Computed values

At the DFT-r2SCAN level, LiCdPTe4 in I-4 (-2.4% uniaxial strain along [110]) (remark: without LO-TO splitting) shows a highest zone-center phonon of 354 cm⁻¹.

According to optB88-vdW, NaAlH4 (sodium aluminum hydride) in Cmcm has a volume of 13.0 Å³ per atom. Experiment gives NaAlH4 (I41/a) a volume of 11.92 Å³/atom (diffraction).